Calculated properties

| crystal | space group | case | method | remark | result | experiment |
|---|---|---|---|---|---|---|
| CsCl-type nickel monoaluminide | - | substitutional Ru on the Ni site, 1 out of 16 | LAK | doubtful: it includes the strain energy of another functional's geometry | energy of substitution -0.37 eV | - |
| BaHSI | P63mc | neutral O interstitial, 32-atom cell | HSE | - | calculated widest DOS gap near the Fermi level EF 4.460 eV; calculated E_gap (HOMO-LUMO) 4.460 eV | - |
| TaPt | P4/nmm | - | MACE-MPA-0 (machine-learned potential) | - | enthalpy of formation -0.61 eV/atom | - |
| Pd3Ag2Sn | P2/m | Pt substituting for Pd (next to 6 Ag, 4 Pd and 2 Sn), 1 in 12 | GGA-PBEsol | - | mean density of states in a window of roughly ±0.4 eV centred on EF 0.330 states/eV per atom | - |
| Ca2In3(100) slab | Fdd2 | 8.1 Å thick layer | MS-PBEl | - | work function Φ 3.26 eV | - |
| ordered In0.75Ga0.25As | P-4m2 | substitutional Ge on the In site (site 3 of 3), 1 out of 12 | HSE | - | calculated E_gap (HOMO-LUMO) 0.000 eV | - |
| Cs2PoI6(111) slab | Fm-3m | 20.3 Å thick layer | GGA-PBEsol | - | EA 4.27 eV | - |
| In2MnTeO8 | Cmmm | Mg substituting for In, 1 in 4 | BEEF-vdW | - | calculated widest DOS gap near the Fermi level EF 0.356 eV; calculated E_gap (HOMO-LUMO) 0.000 eV | - |
| Ca5Au2(001) slab | C2/c | 7.6 Å thick layer | TASK | - | work function Φ 2.35 eV | - |
| Ti3Pt2PdZn2Al | Amm2 | - | r2SCAN+SOC | - | mean density of states in a window of roughly ±0.2 eV centred on EF 0.590 states/eV per atom | - |
| Pb3SeTe2(010) slab | Pmmn | 9.5 Å thick layer | SG4 | - | ionization potential (IP) 4.48 eV | - |
| D03 Fe3Ge | - | - | r2SCAN+rVV10 | - | mean density of states in a window of roughly ±0.4 eV centred on EF 0.774 states/eV per atom; spin polarization near the Fermi level -49.39 %; max. atomic spin moment ms 2.688 Bohr magnetons | Fe3Ge (Pm-3m): ordered moment = 2.2 μB (for Fe, by magnetisation measurements) |